Calculated properties

crystal; symmetry; system; theory; remark; result; expt.
Sc2O2Se; P-3m1; -; HSE06; -; "elastic stiffness coefficient c13 89.25 GPa; elastic stiffness coefficient c33 246.7 GPa; elastic stiffness coefficient c44 91.45 GPa; Poisson's ratio (Voigt–Reuss–Hill average) 0.264; longitudinal wave speed c_L in a polycrystal 7.202 km s⁻¹; v_t (polycrystal) 4.080 km s⁻¹"; -
KZrF5; Immm; -; SG4; -; "lowest optical-branch frequency at the BZ center (negative for an imaginary mode) 36.73 cm-1; average ε_∞ 1.898; long-wavelength refractive index n_∞ averaged over polarisation directions 1.378"; -
Ba2FeCd; R3m; -; r2SCAN; -; total magnetic moment per atom 0.00 μ_B/atom; -
Sn5GeSi3C; Cm; -; PET-MAD-S 1.6 (machine-learned potential); without LO-TO splitting; highest Γ-point phonon frequency 561 cm-1; -
GdSnC; P4/nmm; -; MACE-MPA-0 (machine-learned potential); -; formation enthalpy 0.26 eV atom⁻¹; -
ScRhPt2; P4/mmm; -; HSE06; -; "D(E) averaged from about 0.2 eV below to about 0.2 eV above E_F 0.598 states/eV per atom; mean carrier speed at the Fermi energy 5.646 10⁵ m/s; G_H 113.0 GPa; Hill-averaged Young's modulus 289.1 GPa; elastic stiffness coefficient c11 328.2 GPa; elastic stiffness coefficient c12 164.1 GPa"; -
zinc-blende AlN; -; -1.5% biaxial strain in the (001) plane; WC; -; volume per atom 10.4 Å3/atom; unstrained AlN (P63mc): volume = 10.43 Å³/atom (diffraction)
CuTaO3; R-3; -; PBEsol; -; volume per atom 11.4 Å3/atom; -
Rb2ZrClI4Br; I4mm; -; mBEEF; doubtful: the cell and its end members may not have kept one structure; ΔE_mix vs. I4mm Rb2ZrClBr5 and I4mm Rb2ZrClI5 -4.109 meV atom⁻¹; -
In3GaAlP5; Cm; -; PBEsol; -; computed band-gap energy 1.14 eV; -
GaAlN2; R3m; at 4 GPa; DD-r2SCANH; -; computed lowest direct band-gap energy E_dir 4.792 eV; -
Pb5Se3Te2; Immm; -; PET-OMat-S (machine-learned potential); -; formation enthalpy -0.49 eV atom⁻¹; -
Pd5Ag3; Cmmm; +0.8% uniaxial strain along [010]; SCAN; -; D(E) averaged from about 0.2 eV below to about 0.2 eV above E_F 0.760 states/eV per atom; -
TiCu3; Fm-3m; -; HSE12s; -; computed band-gap energy 0.00 eV; -
Sn6Si3Ge; R3m; at 6 GPa; HSE06; -; computed lowest direct band-gap energy E_dir 0.331 eV; -
PdPbF6; R-3; -2% biaxial strain in the (0001) plane; SG4; -; "average ε_∞ 3.852; long-wavelength refractive index n_∞ averaged over polarisation directions 1.963"; -